Simulation summary

As measured, LiBeP (P4/nmm) has a density of 1.98 g/cm³ (anti-PbFCl type) and a = 3.617, c = 6.032 Å (diffraction). According to DFT-PBE, LiBeP (P4/nmm) has a density of 2.000 g/cc, an avg. NN distance r_NN of 2.344 Å, a lattice constant a of 3.605 Å, a lattice constant c of 5.994 Å and an average of the 4 shortest interatomic distances from the P site of 2.228 Å.

At the DFT-PBEsol level, Al2AsSb (P3m1) shows a density of 4.014 g/cc, an avg. NN distance r_NN of 2.522 Å, a lattice constant a of 4.183 Å, a lattice constant c of 20.52 Å and an average of the 4 shortest interatomic distances from the Al site of 2.565 Å.

At the DFT-PBE level, FePtSi4 (R-3m) shows a density of 6.938 g/cc, an avg. NN distance r_NN of 2.327 Å, a lattice constant a of 3.810 Å, a lattice constant c of 20.75 Å and an average of the 8 shortest interatomic distances from the Pt site of 2.545 Å.

According to PBE+D3(BJ), In2Sb2Se3Te3 (R3m) has a density of 6.455 g/cc, an avg. NN distance r_NN of 2.889 Å, a lattice constant a of 4.131 Å, a lattice constant c of 57.07 Å and an average of the 6 shortest interatomic distances from the In site of 2.864 Å.

At the DFT-PBE level, LuYSc2O6 (P4/mmm) shows a density of 5.860 g/cc, an avg. NN distance r_NN of 2.162 Å, a lattice constant a of 5.649 Å, a lattice constant c of 3.994 Å and an average of the 6 shortest interatomic distances from the Sc site of 1.997 Å.

According to DFT-PBEsol, Ba2La2CuO6 (I4/mmm) has a density of 6.436 g/cc, an avg. NN distance r_NN of 2.235 Å, a lattice constant a of 3.737 Å, a lattice constant c of 26.32 Å and an average of the 4 shortest interatomic distances from the Cu site of 1.868 Å.

Experiment gives CuAlO2 (R-3m) a density of 5.06 g/cm³ (delafossite) and a = 2.864, c = 16.95 Å (rhombohedral). At the DFT-r2SCAN level, CuAlO2 (R-3m) shows a density of 5.513 g/cc, an avg. NN distance r_NN of 2.014 Å, a lattice constant a of 2.803 Å, a lattice constant c of 16.27 Å and an average of the 12 shortest interatomic distances from the Cu site of 2.582 Å.

Measurements on unstrained SrSnO3 (orthorhombic, Pnma) find a density of 6.56 g/cm³ (powder, X-ray density). At the DFT-PBE level, cubic SrSnO3 (Pm-3m) (+2% uniaxial strain along [001]) shows a density of 6.005 g/cc, an avg. NN distance r_NN of 2.227 Å, a smallest first-neighbour distance of tin of 2.047 Å, a first-shell Sn bond distance (max.) of 2.097 Å and a mean lateral strain ε_lat of -0.413 %.

Experimentally, Li2Pt (P6/mmm) has a = 4.189, c = 2.663 Å (powder X-ray diffraction). At the DFT-PBEsol level, Li2Pt (P6/mmm) shows a density of 8.818 g/cc, an avg. NN distance r_NN of 2.477 Å, a lattice constant a of 4.143 Å, a lattice constant c of 2.647 Å and an average of the 14 shortest interatomic distances from the Pt site of 2.721 Å.

According to DFT-PBE, NaBaTiBiO6 (F-43m) has a density of 6.190 g/cc, an avg. NN distance r_NN of 2.177 Å, a lattice constant a of 8.196 Å and an average of the 6 shortest interatomic distances from the Ti site of 1.979 Å.

According to DFT-PBEsol, Hf3N2S3 (P-62m) has a density of 8.885 g/cc, an avg. NN distance r_NN of 2.400 Å, a lattice constant a of 6.720 Å, a lattice constant c of 3.153 Å and an average of the 6 shortest interatomic distances from the N site of 2.562 Å.

According to rev-vdW-DF2, SnPbO2 (Cm) has a density of 7.995 g/cc, an avg. NN distance r_NN of 2.201 Å, a lattice constant a of 5.081 Å, a cell length b of 4.808 Å, a lattice constant c of 12.18 Å and a conventional unit cell angle β of 92.33 degrees.